DFT results

InGaAl2Se6 (Pm), +1.5% shear strain between [001] and [010]
functional: PBE0@PBE
calculated smallest direct gap: 2.446 eV

Hf3Nb4 (Fmm2), -1% [010] uniaxial strain
functional: PET-OMat-S (machine-learned potential)
energy relative to the unstrained cell: 0.529 meV/atom
uniaxial stress, positive in tension: -0.833 GPa

fcc copper
functional: vdW-DF2
density of states within about 0.2 eV of the Fermi level: 0.296 states/eV per atom
mean Fermi velocity: 11.54 10⁵ m/s
shear modulus (Hill average): 33.37 GPa
elastic constant C11: 126.7 GPa
elastic constant C12: 94.15 GPa
experiment: shear modulus = 45 GPa (291 K), C11 = 168 GPa (fcc, single crystal, 298 K), C12 = 121.4 GPa (fcc)

PdCo (R-3m), (0001) biaxial strain, ε = -2.25%
functional: MEAM (force field)
remark: not the ground state
volume: 12.8 Å³/atom

W3MoS8 (P-6m2)
functional: HSE06@PBE
calculated smallest direct gap: 2.070 eV
experiment: Mo0.25W0.75S2 (alloy, P63/mmc): band gap = 2.27 eV (1 layer, 300 K, scanning tunnelling spectroscopy)

rhombohedral elemental antimony, at a pressure of 3 GPa
functional: DFT-PBEsol
remark: without LO-TO splitting
highest zone-center phonon frequency: 125 cm-1
experiment: Sb (rhombohedral beta-antimony, R-3m) at ambient pressure: highest zone-centre phonon = 150.1 cm⁻¹ (Raman microscopy)

La3Sn4 (Cmcm), -0.75% [010] uniaxial strain
functional: MACE-MPA-0 (machine-learned potential)
volume: 30.9 Å³/atom

hexagonal-diamond Ge (P63/mmc), -2.25% uniaxial strain along [11-20]
functional: Tersoff (force field)
lowest optical phonon at the zone centre (negative if imaginary): 111.6 cm⁻¹

FeSi-type ruthenium monosilicide
functional: DFT (LDA)
calculated band gap: 0.21 eV
experiment: band gap = 0.31 eV (activated resistivity)

YTi2Pb2Sb (P4mm), at a pressure of 2 GPa
functional: DFT-PBE
density of states within about 0.2 eV of the Fermi level: 0.937 states/eV per atom

Cs3Rb3O2Br2 (Fmmm)
functional: HSE06@PBE
calculated smallest direct gap: 1.672 eV

Ti6GaBSb (P-6), at a pressure of 8 GPa
functional: DFT-PBEsol
density of states within about 0.2 eV of the Fermi level: 0.641 states/eV per atom

Pb3SnTi2O9 (P4mm), (001) biaxial strain, ε = -1.5%
functional: DFT-PBEsol
strain normal to the (001) plane: 5.155 %

Li7SbO6 (R3)
functional: PET-OMat-S (machine-learned potential)
volume: 9.5 Å³/atom
experiment: volume = 9.05 Å³/atom (diffraction)

BaSrHfTiO6 (Pmm2)
functional: DFT-HSE06
calculated band gap: 4.09 eV

akimotoite (magnesium metasilicate), ε_biax = +3% in the (0001) plane, all other strains zero
functional: DFT-PBE
energy relative to the unstrained cell: 26.52 meV/atom
mean in-plane stress, positive in tension: 14.73 GPa